Simulation summary

Calculations on Re1 S2 Te2 Zr1 [P-6m2] with LDA (remark: doubtful: it includes the strain energy of another functional's geometry) yield a formation energy of -0.72 eV per atom.

Calculations on an atomically thin sheet of Br1 I1 Sn1 with PBEsol (remark: doubtful) yield an ionization potential of 6.25 eV.

With r2SCAN, we obtain for an atomically thin sheet of S4 Sb1 Sc1 Sn1 (remark: doubtful) an ionization potential of 5.37 eV.

Calculations on LiAuO [I4/mmm] (on the lattice of LiAgO) with PBE (remark: without LO-TO splitting) yield a highest zone-center phonon frequency of 599 cm⁻¹.

With PBEsol, we obtain for GaAlPSb [Pmm2] (remark: doubtful: the gap is so narrow that the bands may be inverted) a mean electron effective mass of 0.15 electron masses.

With r2SCAN, we obtain for Al3 B8 Mg1 [C2/m] a computed band gap of 0.00 eV.

Calculations on PbGeBi2 [P3m1] with HSE06 yield a computed band gap of 0.00 eV.

Calculations on vacancy-ordered double perovskite Cs<sub>2</sub>SnCl<sub>6</sub> [Fm-3m] (-1% (110) biaxial strain) with r2SCAN yield a computed band gap of 3.09 eV. Experimentally, unstrained Cs2SnCl6 (vacancy-ordered double perovskite, Fm-3m) has a band gap of 3.9 eV.

Calculations on B1 HfN with WC yield a volume of 11.4 Å³ per atom. Experimentally, it has a volume of 11.53 Å³/atom (diffraction).

With vdW-DF-C09, we obtain for L21 LaAg<sub>2</sub>In (+3% (110) biaxial strain) a computed band gap of 0.00 eV.

Calculations on Ba1 Te3 Ti1 [P6<sub>3</sub>/mmc] with AM05 (remark: doubtful: it includes the strain energy of another functional's geometry) yield a formation energy of -1.05 eV per atom.

Calculations on CaF2 [Pnma] with PBE0@PBE yield a computed band gap of 10.43 eV. Measurements on CaF2 (Fm-3m) find a band gap of 12.0 eV (approximate value).

With PBE+D3(BJ), we obtain for CdGeAs4P2 [P-6m2] (at 12 GPa) a density of states within about 0.2 eV of the Fermi level of 0.262 states/eV per atom.

With PET-OMAD-S+D3(BJ) (machine-learned potential), we obtain for C8 Ge1 Si7 [P3m1] a volume of 10.4 Å³ per atom.

Calculations on wurtzite HgSe [P63mc] with SevenNet-0 (machine-learned potential) yield a lowest optical phonon at the zone centre (negative if imaginary) of 17.23 cm⁻¹.

With WC, we obtain for chalcopyrite AgAlSe2 [I-42d] (+1.5% biaxial strain in the (110) plane) a computed smallest direct gap of 0.917 eV. Experiment gives unstrained AgAlSe2 (I-42d) a band gap of 2.55 eV.

With PBEsol, we obtain for NaLiTe2 [P63/mmc] (+1.5% biaxial strain in the (0001) plane, other dimensions held) a mean distance to the nearest neighbour of 3.004 Å, a shortest distance from Li to its first shell of neighbours of 3.100 Å and a longest distance from Li to its first shell of neighbours of 3.100 Å.

With HSEsol, we obtain for As1 In2 P1 [R3m] a computed band gap of 0.49 eV.

Calculations on h-BN [P63/mmc] (-1% biaxial strain in the (0001) plane) with rev-vdW-DF2 yield a volume of 8.7 Å³ per atom. When unstrained BN (P63/mmc) is measured, the volume is 9.04 Å³/atom (diffraction).

Calculations on In2GaNAs2 [Cm] with PBEsol yield a volume of 21.5 Å³ per atom.

With BLYP, we obtain for SnPbGe2 [Cm] a computed band gap of 0.00 eV.

With revTPSS, we obtain for Mo1 N2 Ti3 [Imm2] (-1.5% axial strain in the [001] direction) a density of states within about 0.2 eV of the Fermi level of 0.686 states/eV per atom.

With CHGNet 0.3.0 (machine-learned potential), we obtain for Al1 As4 Ga1 In2 [Pmm2] (+3.6% (010) biaxial strain) an energy relative to the unstrained cell of 9.855 meV/atom and a mean in-plane stress, positive in tension of 1.728 GPa.

With PBE, we obtain for ferruccite (NaBF<sub>4</sub>) [Cmcm] (+2% (001) biaxial strain) a lattice constant a of 7.073 Å, a lattice constant c of 6.880 Å, a density of 2.327 g/cm³, a mean distance to the nearest neighbour of 1.569 Å, a shortest distance from B to its first shell of neighbours of 1.415 Å and a longest distance from B to its first shell of neighbours of 1.423 Å. Measurements on NaBF4 (Cmcm) find a = 6.842, b = 6.272, c = 6.795 Å (293 K, synchrotron powder XRD, on the paper's own axes). Measurements on unstrained NaBF4 (orthorhombic, Cmcm) find a density of 2.47 g/cm³.